r2SCAN+rVV10+SOC run on monoclinic Ag₅Au₇ (C2/m, No. 12), Zn_Ag defect (next to 5 Ag and 7 Au), substituted fraction x = 1/15 (remark: doubtful) finished: electronic density of states near the Fermi level (within about 0.4 eV) = 0.242 states/eV per atom
HSE run on tetragonal Cr₅V₃ (P4/mmm, No. 123) (remark: doubtful: it includes the strain energy of another functional's geometry) finished: ΔHf = 0.53 eV/atom
r²SCAN run on orthorhombic tritantalum pentanitride finished: volume = 12.8 A^3/atom; vs measured: volume 12.82 Å³/atom (diffraction)
HSE run on Tl4InBr5 (I4/m), (110) surface, 22.0 Å film finished: valence band maximum below the vacuum level = 5.39 eV
r2SCAN+rVV10 run on monoclinic iron(III) titanate (C2/c, No. 15), Mn_Fe defect, substituted fraction x = 1/8 (remark: doubtful: it includes the strain energy of another functional's geometry) finished: substitution energy E_sub = -0.98 eV
r2SCAN+SOC run on SrAu2Sn2 (P21/m), (010) surface, 4.6 Å film finished: electronic density of states near the Fermi level (within about 0.2 eV) = 0.450 states/eV per atom
GGA-PBEsol run on rhombohedral Al₂Cu₃ (10-11) surface (R-3m, No. 166), t_film = 9.3 Å finished: γ_surf = 1.43 J m⁻²
SG4 run on Sr3SiO (Imma) finished: theoretical energy separation between the highest filled and lowest empty states = 0.096 eV
r2SCAN+D3(BJ) run on rhombohedral copper indium ditelluride (R3m, No. 160), neutral Te_In defect, 28 atoms/cell finished: electronic density of states near the Fermi level (within about 0.4 eV) = 0.255 states/eV per atom
HSE run on Si7C (Cm) finished: electronic density of states near the Fermi level (within about 0.4 eV) = 0.032 states/eV per atom
GGA-PBEsol run on monoclinic Cu₇Pd₃ (1 0 0) surface (C2/m, No. 12), t_film = 6.4 Å (remark: doubtful) finished: electronic density of states near the Fermi level (within about 0.2 eV) = 0.342 states/eV per atom
mBEEF run on Cu8Sb (I4/mmm), neutral H interstitial, 27-atom cell finished: electronic density of states near the Fermi level (within about 0.4 eV) = 0.286 states/eV per atom
HSEsol run on Sc2Rh6B (Fm-3m), (111) surface, 18.3 Å film (remark: doubtful: it includes the strain energy of another functional's geometry) finished: γ_surf = 2.47 J m⁻²
HSE03 run on In7GeN6As2 (P1), middle pair (remark: doubtful) finished: electronic density of states near the Fermi level (within about 0.4 eV) = 0.130 states/eV per atom
rVV10 run on triclinic Te₂O₃F₂ (P-1, No. 2), nanosheet, 1 monolayer finished: valence band maximum below the vacuum level = 7.53 eV
EAM (force field) run on tetragonal AlFe₂Ti₃ (P4/mmm, No. 123) (remark: doubtful: it relaxed to a cell whose proportions differ from the given one's by over 8%) finished: volume = 15.3 A^3/atom